Calculated properties

zinc indium selenide (P-42m)
functional: GGA-PBEsol
calculated widest gap near the Fermi level: 0.886 eV
calculated gap between filled and empty levels: 0.886 eV
measured: ZnIn2Se4 (defect chalcopyrite, I-4): band gap = 1.82 eV (298 K)

CaGaAlS4 (C2/c)
functional: HSE
calculated widest gap near the Fermi level: 2.768 eV
calculated gap between filled and empty levels: 2.768 eV

delafossite CuInO2 (R-3m), S substituting for O, 6.25% S
functional: WC
calculated widest gap near the Fermi level: 0.316 eV
calculated gap between filled and empty levels: 0.316 eV

Y2CI2 (P-3m1), neutral carbon vacancy, calculated in a cell of 45 atoms
functional: HSE06+D3(BJ)
remark: doubtful: the k-mesh, or the interpolation on it, may be too coarse
calculated widest gap near the Fermi level: 0.816 eV
calculated gap between filled and empty levels: 0.204 eV
net spin moment of the cell: 2 μB
largest spin moment on one atom: 0.068 μB

LiNbO3-type zinc metatitanate
functional: SCAN0
calculated widest gap near the Fermi level: 5.622 eV
calculated gap between filled and empty levels: 5.622 eV
measured: ZnTiO3 (R-3): band gap = 3.1 eV

rutile tin dioxide (P42/mnm), substitutional phosphorus impurity at the oxygen site, P doping level: 6.25%
functional: HSE
calculated widest gap near the Fermi level: 1.453 eV
calculated gap between filled and empty levels: 1.453 eV
net spin moment of the cell: 1 μB
largest spin moment on one atom: 0.529 μB
measured: undoped SnO2 (rutile, P42/mnm): band gap = 3.8 eV (powder, UV-vis-NIR diffuse reflectance)

GeSi2 (Pmna), substitutional boron impurity at the silicon site (next to 4 Si), substituted fraction x = 1/16
functional: HSE
remark: doubtful: the k-points may have missed a band edge, or a crossing of bands
calculated widest gap near the Fermi level: 0.897 eV

NaBiHf2O6 (C2/m), substitutional nitrogen impurity at the oxygen site (2-fold site), substituted fraction x = 1/18
functional: r²SCAN
calculated widest gap near the Fermi level: 1.838 eV
calculated gap between filled and empty levels: 1.211 eV

silica (P1), substitutional palladium impurity at the silicon site (site 2 of 4), substituted fraction x = 1/8
functional: TPSSh
calculated widest gap near the Fermi level: 3.110 eV
calculated gap between filled and empty levels: 1.709 eV
measured: undoped SiO2 (hexagonal, P3121): band gap = 8.9 eV (direct)

ScCuSnS3 (Cmc21), Cl substituting for S (next to 1 Cu, 2 Sc and 1 Sn), 5.56% Cl
functional: HSE
calculated widest gap near the Fermi level: 1.782 eV
calculated gap between filled and empty levels: 0.000 eV

Fr2LiAlF6 (P-3m1), substitutional barium impurity at the francium site, substituted fraction x = 1/6
functional: HSE
remark: doubtful: the moment doesn't fit the electron count, so bands are partly filled on this k-mesh
calculated widest gap near the Fermi level: 7.724 eV
calculated gap between filled and empty levels: 0.000 eV
net spin moment of the cell: 0.750 μB
largest spin moment on one atom: 0.048 μB

YWN3 (Pm), substitutional silicon impurity at the nitrogen site (site 2 of 3), substituted fraction x = 1/21
functional: r²SCAN+D3(BJ)
calculated widest gap near the Fermi level: 0.385 eV
calculated gap between filled and empty levels: 0.000 eV

MgCuP (P4/nmm)
functional: r²SCAN
calculated widest gap near the Fermi level: 0.428 eV
calculated gap between filled and empty levels: 0.428 eV

LaFeAl2O6 (R3), substitutional fluorine impurity at the oxygen site (site 1 of 2), F doping level: 16.7%
functional: DSH
remark: not the ground state; doubtful
calculated widest gap near the Fermi level: 4.795 eV

GeSi11 (C222), substitutional gallium impurity at the germanium site, substituted fraction x = 1/4
functional: HSE
calculated widest gap near the Fermi level: 1.008 eV
calculated gap between filled and empty levels: 0.000 eV

palladium pyrophosphate (C2/c)
functional: AK13
calculated widest gap near the Fermi level: 1.168 eV
calculated gap between filled and empty levels: 1.168 eV

Sc4C3 (I-43d), substitutional platinum impurity at the scandium site, substituted fraction x = 1/16
functional: HSE
calculated widest gap near the Fermi level: 0.495 eV
calculated gap between filled and empty levels: 0.000 eV

MgZn2O3 (Amm2)
functional: HSE
calculated widest gap near the Fermi level: 2.791 eV
calculated gap between filled and empty levels: 2.791 eV
measured: MgZn2O3 (alloy, P63mc): band gap = 3.99 eV (film, optical transmission)

GeSi4O10 (F222), neutral germanium antisite on the silicon site, calculated in a cell of 30 atoms
functional: HSE
calculated widest gap near the Fermi level: 6.835 eV
calculated gap between filled and empty levels: 6.835 eV

stannite Cu2ZnGeS4 (I-42m), Co substituting for Cu, 1 in 10
functional: DD-r²SCANH
remark: doubtful
calculated widest gap near the Fermi level: 0.878 eV
measured: undoped Cu2ZnGeS4 (stannite, I-42m): band gap = 2.25 eV (300 K, direct)

Ba2ZrTiN4 (P4mm), neutral zirconium antisite on the barium site (14-fold site), calculated in a cell of 32 atoms
functional: WC
calculated widest gap near the Fermi level: 0.808 eV
calculated gap between filled and empty levels: 0.000 eV

Cs2PdTe2 (Pbam), neutral tellurium vacancy, calculated in a cell of 30 atoms
functional: DD-r²SCANH
calculated widest gap near the Fermi level: 0.954 eV
calculated gap between filled and empty levels: 0.954 eV

In4AlP2As3 (P1), neutral aluminum antisite on the arsenic site (next to 2 Al and 2 In), calculated in a cell of 30 atoms
functional: HSE
remark: doubtful
calculated widest gap near the Fermi level: 0.501 eV

Ag3PSe4 (Pmn21), substitutional sulfur impurity at the selenium site (site 1 of 3), substituted fraction x = 1/16
functional: DD-PBE0
calculated widest gap near the Fermi level: 1.216 eV
calculated gap between filled and empty levels: 1.216 eV

Ga3Al3PAs5 (Pm), neutral arsenic vacancy (site 5 of 5), calculated in a cell of 24 atoms
functional: mTASK
calculated widest gap near the Fermi level: 0.462 eV
calculated gap between filled and empty levels: 0.000 eV

InGa5PAs5 (P2)
functional: HSE
calculated widest gap near the Fermi level: 1.247 eV
calculated gap between filled and empty levels: 1.247 eV

LaAuS2 (Pbcm), neutral lanthanum vacancy, calculated in a cell of 32 atoms
functional: r²SCAN+D3(BJ)-ATM
calculated widest gap near the Fermi level: 1.581 eV
calculated gap between filled and empty levels: 0.000 eV

HgZnS2 (Pm), neutral sulfur vacancy (site 6 of 6), calculated in a cell of 24 atoms
functional: SCAN
calculated widest gap near the Fermi level: 1.063 eV
calculated gap between filled and empty levels: 1.063 eV

BaCaZnTe3 (Cmcm), neutral zinc vacancy, calculated in a cell of 36 atoms
functional: HSE
calculated widest gap near the Fermi level: 1.402 eV
calculated gap between filled and empty levels: 0.000 eV
largest spin moment on one atom: 0.540 μB

In2Al5GeSb6 (P1), two widely spaced dopants
functional: HSE
remark: doubtful: the cells may differ in a second way, such as a distortion that only some of them made, so their differences needn't come from the stated change
calculated widest gap near the Fermi level: 1.300 eV

BaTiO3 (C2221), Hf substituting for Ba (site 1 of 2), 1 in 6
functional: r²SCAN
calculated widest gap near the Fermi level: 2.520 eV
calculated gap between filled and empty levels: 0.027 eV
measured: BaTiO3 (P4mm): band gap = 3.3 eV (n-type)

Y3InO6 (R-3), substitutional silicon impurity at the indium site (site 2 of 2), substituted fraction x = 1/4
functional: HSE
calculated widest gap near the Fermi level: 4.449 eV
calculated gap between filled and empty levels: 0.000 eV
measured: Y1.5In0.5O3 (alloy, Ia-3): band gap = 4.7 eV (film, UV-vis transmission)